Computed values

Be2Zr2SiB (No. 65), no spin | DFT (r2SCAN) | volume: 13.2 Å³ per atom
Pd2NaH2 (No. 139) | DFT (r2SCAN) | volume: 11.0 Å³ per atom
barium metaniobate (BaNb2O6) (No. 55) | DFT (r2SCAN) | volume: 13.9 Å³ per atom [lab value: BaNb2O6 (P21/c): volume = 13.86 Å³/atom (diffraction)]
chalcopyrite cadmium silicon arsenide | DFT (r2SCAN) | volume: 23.9 Å³ per atom